DFT results

intermetallic ZrRh2Au in P4/mmm (keeping the ZrRh2Cu lattice) was studied in HSE12s (remark: without LO-TO splitting), where its highest phonon wavenumber at q = 0 (without LO–TO splitting) equals 245 cm-1. Within r2SCAN, HfTiO4 in I41md (+3.6% uniaxial strain along [001], other dimensions held) is found to have a theoretical minimum direct band gap of 2.735 eV. ordered Hf0.5Zr0.5N in P6_3/mmc was studied in PBEsol (remark: without LO-TO splitting), where its highest phonon wavenumber at q = 0 (without LO–TO splitting) equals 588 cm-1. Within PET-OMat-S (machine-learned potential), thallium scandium telluride (TlScTe2) in R3m is found to have a volume per atom of 32.3 A^3/atom. Experiment gives unstrained BaSi2 (Pnma) a band gap of 1.24 eV (diffuse reflectance). Within evGW@r2SCAN, orthorhombic BaSi2 (ε_biax = +1.6% in the (010) plane, all other strains zero) is found to have a theoretical E_gap of 1.64 eV. Within r2SCAN+SOC, intermetallic HfTiNbSn in P4mm is found to have a volume per atom of 19.5 A^3/atom. Measurements on unstrained WSe2 (P63/mmc) find an electron mobility of 100 cm²/(V s) and a hole mobility of 80 cm²/(V s). 2H-WSe2 (+0.75% equibiaxial strain in (0001)) was studied in PBEsol on HSE06 bands with spin–orbit coupling, where its out-of-plane electron mobility at 300 K under in-plane strain equals 143.5 cm2/V·s, its one-third of the trace of the hole mobility tensor at 300 K equals 537.3 cm2/V·s, its in-plane averaged hole mobility μh (strained plane, T = 300 K) equals 622.9 cm2/V·s and its hole mobility perpendicular to the strained plane at 300 K equals 366.2 cm2/V·s. PdAgSn4 in P4/mmm was studied in HSE06, where its mean density of states in a window of roughly ±0.2 eV centred on EF equals 0.367 states/eV per atom. As measured, Mg2GeO4 (spinel, Fd-3m) has an optical gap of 5.1 eV (film, spectroscopic ellipsometry). Within HSE06, Mg2GeO4 in Imma (on the lattice of Mg2SiO4) is found to have a theoretical E_gap of 5.36 eV. ZrPtNiZn in I-4m2 was studied in r2SCAN, where its ΔEf equals -0.65 eV/atom. Within r2SCAN+D3(BJ), Zr3S4Se2 in P3m1 is found to have a volumetric mass density of 4.368 g cm⁻³, an average distance from each atom to its closest neighbor of 2.590 angstrom, a lattice parameter a of 3.708 angstrom, a unit-cell edge length c of 17.87 angstrom and an avg. NN distance at the Zr site (6 neighbors) of 2.605 angstrom. LiZnSBr in P3m1 (keeping the LiCdSBr lattice) was studied in MN12-SX, where its theoretical minimum direct band gap equals 2.753 eV. TiV2SiC4 in P3m1 was studied in r2SCAN, where its lowest optical-branch frequency at the BZ center (negative for an imaginary mode) equals 89.28 cm-1. Within SevenNet-0+D3(BJ) (machine-learned potential), WSTe in R3m (+2% equibiaxial strain in (0001)) (remark: without LO-TO splitting) is found to have a highest phonon wavenumber at q = 0 (without LO–TO splitting) of 335 cm-1. Within PBEsol, cadmium titanium nitride (CdTiN2) in R-3m is found to have a volume per atom of 11.1 A^3/atom. Within HSE06, MgScNO in P4/mmm is found to have a theoretical E_gap of 1.98 eV.